Within r2SCAN meta-GGA, NiPt2InSb2 [No. 194] is found to have a volume of 19.3 Å³/atom. Within r2SCAN meta-GGA, La2GeS [I41/amd] is found to have a volume of 28.4 Å³/atom. Measurements on FeO (R-3m) find a volume of 10.04 Å³/atom (12 K, diffraction). FeO (iron(II) oxide) [No. 12] was studied in r2SCAN meta-GGA, where its volume equals 9.7 Å³/atom. Pt3Bi4 [No. 164] was studied in r2SCAN+D4, where its volume equals 24.5 Å³/atom. Within r2SCAN meta-GGA, Ti3Re23Si3 [R3m] is found to have a volume of 14.9 Å³/atom. Within r2SCAN meta-GGA, Zr4GaSi3 [No. 8] is found to have a volume of 18.0 Å³/atom. Within r2SCAN+U, Cu2Ta4O11 [C2/c] is found to have a volume of 12.3 Å³/atom. In experiments on GeF2 (P212121), the volume is 16.73 Å³/atom (diffraction). GeF2 (germanium difluoride) [No. 19] was studied in r2SCAN meta-GGA, where its volume equals 16.3 Å³/atom.